r2SCAN, from the optical spectrum gives Ba$_4$Zn$_3$Ga$_5$ [P$\bar{6}$m2] a plasma energy of the free electrons of 3.76 eV.
Experimentally, SrAl2O4 (P21) has an optical gap of 6.5 eV (onset of fundamental absorption in VUV spectra) and a band gap of 6.5 eV. hybrid DFT (HSE06) gives α-strontium monoaluminate a calculated least direct gap of 6.09 eV and a calculated band gap with spin-orbit coupling of 6.02 eV.
DFT (r2SCAN) gives NaSr3IrO6 [R-3c] a density of 6.17 g/cm³, an energy above competing phases of -66 meV/atom, a cohesive energy of 5.09 eV/atom and a states at Fermi level of 0.08 per eV per atom.
DFT (r2SCAN) predicts that the (21$\bar{3}$0) surface of Sc$_2$Al [P6$_3$/mmc] has a work function of 3.67 eV.
DFT (r2SCAN) gives LuZn3As3 [P63/mmc] (gap: HSE06, wavelength: 589, thickness: 500) a calculated Kane energy of the transition across the least direct gap of 0.29 eV.
the study of a defect (r2SCAN, against HSE06's band edges) gives Zn on In's site in HgIn4P4S [I-4] a defect's formation energy in mid-gap, under the growth that favours it of 1.01 eV.
r2SCAN+U predicts that Cu$_2$ScO$_4$ [C2/c] has a volume of 9.9 Å³/atom.
hybrid DFT (HSE06) predicts that Ag$_3$PSe$_4$ [Pmn2$_1$] has a least vertical distance from the electrons' band to the next, near its edge, in HSE06, up to 5 eV of 0.75 eV and a mean mass of the heavier carrier in HSE06 of 1.09 mₑ.
DFT (r2SCAN) gives CaLaN4 [I41/amd] (remark: the magnetic order is undecided) a net moment of 0.00 μB/atom.
DFT (r2SCAN) gives Be$_2$GeSiP$_4$ [I$\bar{4}$] an energy of formation of -0.39 eV/atom.
DFT (r2SCAN) predicts that Zr$_2$PtSi$_2$ [C2/m] has a bulk modulus of 170 GPa.
DFT (r2SCAN) predicts that Cu2GeTe2S [Imm2] has a density of 5.67 g/cm³, an energy above competing phases of 57 meV/atom, a cohesive energy of 3.36 eV/atom and a states at Fermi level of 0.22 per eV per atom.
DFT (r2SCAN) gives L12 MnNi$_3$ a density of 8.59 g/cm³, an energy above competing phases of -33 meV/atom, a cohesive energy of 4.50 eV/atom and a states at Fermi level of 0.44 per eV per atom.
As measured, LiNbO3 (R3c) has a smallest direct gap of 4.3 eV (single crystal, 298 K, direct transition) and a density of 4.64 g/cm³ (trigonal, X-ray density). hybrid DFT (HSE06) gives ferroelectric LiNbO3 [R3c] a calculated least direct gap of 5.18 eV, a density of 4.66 g/cm³ and an energy above competing phases of -27 meV/atom.
r2SCAN+rVV10 gives La$_3$InTe$_6$ [Cmc2$_1$] (remark: without LO-TO splitting) a top optical phonon of 180 cm-1.
r2SCANh gives Er$_3$Al$_5$O$_{12}$ garnet (remark: without LO-TO splitting) a top optical phonon of 890 cm-1.